Crystal & Space group & Case & Functional & Remark & Atomic volume [Å³ per atom] & expt. \\
\hline
hexagonal InPS$_{2}$ & No. 187 & - & rVV10 & - & 21.9 & - \\
trigonal MnTiSr$_{2}$Te$_{6}$ & No. 164 & - & DFT (PBE) & - & 31.1 & - \\
zinc-blende gallium(III) nitride & - & - & DFT (PBE) & - & 11.8 & GaN (P63mc): volume = 11.52 Å³/atom (diffraction) \\
rhombohedral Fe$_{17}$Th$_{2}$ & No. 166 & - & DFT (PBEsol) & - & 12.7 & volume = 13.95 Å³/atom (diffraction) \\
triclinic Sb$_{2}$Ga$_{3}$AlP$_{6}$ & No. 1 & - & DFT (PBE) & - & 22.2 & - \\
monoclinic Ni$_{3}$Pd$_{3}$Rb$_{4}$S$_{8}$ & No. 5 & -1% biaxial strain in the (001) plane & DFT (PBE) & - & 24.5 & - \\
rhombohedral Au$_{3}$Pd$_{3}$Ge$_{2}$ & No. 166 & at 4 GPa & DFT (PBE) & - & 16.4 & - \\
orthorhombic Cd$_{3}$SiTe & No. 47 & - & MACE-MPA-0 (machine-learned potential) & doubtful: it relaxed to a cell whose proportions differ from the given one's by over 8% & 26.2 & - \\
bcc bismuth & - & - & DFT (PBEsol) & - & 29.9 & Bi (R-3m): volume = 34.99 Å³/atom (4 K, diffraction) \\
BaCuF4 & Cmc21 & +1.5% biaxial strain in the (001) plane & DFT (PBE) & - & 15.4 & unstrained BaCuF4 (Cmc21): volume = 14.46 Å³/atom (diffraction) \\
Zr4Ti2NbMoSi8 & Cm & -0.8% uniaxial strain along [010] & PET-OMat-S (machine-learned potential) & - & 16.3 & - \\
orthorhombic ordered MoSe$_{1.5}$Te$_{0.5}$ & No. 44 & -0.75% biaxial strain in the (010) plane & PET-MAD-S 1.6+D3(BJ) (machine-learned potential) & - & 21.6 & - \\
trigonal AlIn$_{2}$Sb$_{3}$ & No. 156 & - & PET-MAD-S 1.6+D3(BJ) (machine-learned potential) & - & 32.5 & - \\
monoclinic PbSrTl$_{2}$I$_{6}$ & No. 12 & -3% biaxial strain in the (001) plane & PET-MAD-S 1.6 (machine-learned potential) & - & 41.4 & - \\
rhombohedral NbZrCN & No. 160 & - & PET-MAD-S 1.6 (machine-learned potential) & - & 11.8 & - \\
monoclinic TiNb$_{2}$HfO$_{8}$ & No. 6 & at 4 GPa & PET-MAD-S 1.6 (machine-learned potential) & - & 11.5 & - \\